First-principles data

ordered ZnS0.1Te0.9 (#8) by HSE06 => formation energy -0.6 eV/atom
V3Te2 (I4/mmm), sheet, 1 layer by LDA (remark: doubtful: it includes the strain energy of another functional's geometry) => formation energy -0.2 eV/atom
ordered MgS0.2Se0.8 (#44) by HSE06 => formation energy -1.4 eV/atom
CrCu8 (#139) by MACE-MPA-0 (machine-learned potential) => formation energy 0.1 eV/atom
La3NiAl3Ge2 (#189) by r2SCAN => formation energy -0.7 eV/atom
ScBi3S6 (#148) by MACE-MPA-0 (machine-learned potential) => formation energy -0.7 eV/atom
WMoSe2Te2 (#12), atomically thin sheet, 1 layer by SevenNet-l3i5+D3(BJ) (machine-learned potential) => formation energy -0.3 eV/atom
CsRbK2Ca4Sb4 (#107) by HSE06 => formation energy -0.9 eV/atom
NiPt (#10) by r²SCAN+rVV10 (remark: doubtful: it includes the strain energy of another functional's geometry) => formation energy -0.1 eV/atom [experiment: NiPt (P4/mmm): formation enthalpy -19 kJ/mol, or -0.096 eV/atom (298 K, calorimetry)]
Zr6GaBi2 (#189) by optPBE-vdW (remark: doubtful: it includes the strain energy of another functional's geometry) => formation energy -0.4 eV/atom
CoCrP2 (#26) by MACE-MPA-0 (machine-learned potential) => formation energy -0.5 eV/atom
Ag4SiGeS6 (#4) by r2SCAN => formation energy -0.4 eV/atom